First-principles data

At the mBJ level, Ca₃Mn₂O₇ in Cmc2₁ (-1.5% uniaxial strain parallel to [001]) shows a maximum local spin moment of 2.503 Bohr magnetons.

According to r2SCAN, SrPd₂As₂ in I4/mmm (under biaxial strain of +1% in the (001) plane) has a strain energy of 1.285 meV/atom and a ⟨σ_∥⟩ (tension positive) of 1.189 GPa.

At the AM05 level, La₂Pd₃IrGa₄ in P4mm (remark: doubtful: it includes the strain energy of another functional's geometry) shows a formation enthalpy of -0.8 eV per atom.

At the rev-vdW-DF2 level, ordered WSe₁.₅S₀.₅ in R3m shows a formation enthalpy of -0.7 eV per atom.

At the PBE level, Pt (3 GPa) shows a cell volume per atom of 15 Å³ per atom. When Pt (Fm-3m) at ambient pressure is measured, the volume is 15.08 Å³/atom (diffraction).

According to r2SCAN, CdZn₂O₃ in Cm (remark: doubtful: it includes the strain energy of another functional's geometry) has a formation enthalpy of -1.5 eV per atom.

According to r2SCAN+D3(BJ), AuBiO₂ in P4mm (remark: doubtful) has a density of states within about 0.2 eV of the Fermi energy of 0.076 states/eV per atom.

According to PET-OMat-S (machine-learned potential), Mg₃CdZn₂S₆ in P3m1 has a C44 of 18.69 GPa, a Voigt-Reuss-Hill Poisson ratio ν_VRH of 0.331, a longitudinal wave speed c_L in a polycrystal of 5.296 km/s, a polycrystalline shear wave velocity of 2.664 km/s and a Debye temperature Θ_D from the average sound velocity of 314.5 K.

At the PET-OMat-S (machine-learned potential) level, Ti₂ZnSn in Pmmm (6 GPa) (remark: without LO-TO splitting) shows a maximum zone-center phonon frequency (no LO-TO splitting) of 271 1/cm.

At the optB88-vdW level, LaOH in Fddd (3 GPa) shows a conduction-band effective mass of 0.55 m₀.

At the PBE level, a sheet of MoSSe (remark: doubtful) shows a hole eff. mass (directional harmonic avg.) of 4.667 m₀.

At the r2SCAN level, CSi5 in P3m1 shows a Debye temperature Θ_D from the average sound velocity of 693.2 K.

At the PBEsol level, In₂AlP₂As in P3m1 shows a lattice constant a of 4.103 Å, a c-axis lattice parameter of 10.09 Å, a ρ of 4.441 g/cm^3 and a mean nearest-neighbour distance of 2.491 Å.

According to MS2, a two-dimensional structure of GaS has a valence band maximum below the vacuum level of 6.5 eV.

At the PBEsol level, CoAl2 in P-3m1 shows a lowest optical phonon frequency at Γ (imaginary shown as negative) of 173.7 1/cm.

At the EAM (force field) level, NiCu2Al3 in P-3m1 (remark: without LO-TO splitting) shows a maximum zone-center phonon frequency (no LO-TO splitting) of 275 1/cm.